CoSb2-type iridium dinitride, -0.75% uniaxial strain along [100] by hybrid DFT (HSE06) → computed smallest direct gap 1.851 eV, energy relative to the unstrained structure 1.304 meV atom⁻¹, stress along the uniaxial loading direction (positive for tension) -6.214 GPa
Hg3Cd3S5Se (P3m1) by hybrid DFT (HSE06) → computed smallest direct gap 0.646 eV
MgSr₂Sb₂ (Cmc2₁) by DD-r²SCANH → computed smallest direct gap 1.967 eV
chalcopyrite magnesium silicon nitride (I-42d), +4.5% uniaxial strain along [110] by DFT (r2SCAN) → computed smallest direct gap 4.263 eV [experiment: MgSiN2 (Pna21): smallest direct gap 6.35 eV (film, optical transmittance)]
GaSr₂O₃H (I4mm) by DFT (r2SCAN) → computed smallest direct gap 3.744 eV
ferroelectric orthorhombic hafnium(IV) oxide by hybrid DFT (HSE06) → computed smallest direct gap 6.332 eV [experiment: HfO2 (monoclinic, P21/c): smallest direct gap 5.61 eV (powder, 300 K, diffuse reflectance)]
Al₂Ag₂S₂TeSe (P1) by hybrid DFT (HSE06) → computed smallest direct gap 2.464 eV
KRbTe (P4/nmm) by LDA+SOC → computed smallest direct gap 1.339 eV
AlGaSc₂N₄ (P4/mmm), +1.2% biaxial strain in the (001) plane by hybrid DFT (HSE06) → computed smallest direct gap 1.983 eV, energy relative to the unstrained structure 3.706 meV atom⁻¹, average in-plane stress (tensile positive) 4.847 GPa
B₅N₄As (I-4) by hybrid DFT (HSE06) → computed smallest direct gap 4.631 eV
AlGa₂Te₃ (C2/m) by HSE06+D3(BJ) → computed smallest direct gap 1.958 eV
LaSrNaBr₆ (P3) by hybrid DFT (HSE06) → computed smallest direct gap 5.191 eV, isotropic shear modulus μ (Hill approximation) 14.00 GPa, VRH Young's modulus 36.52 GPa, c11 46.05 GPa, c12 20.41 GPa, c13 25.42 GPa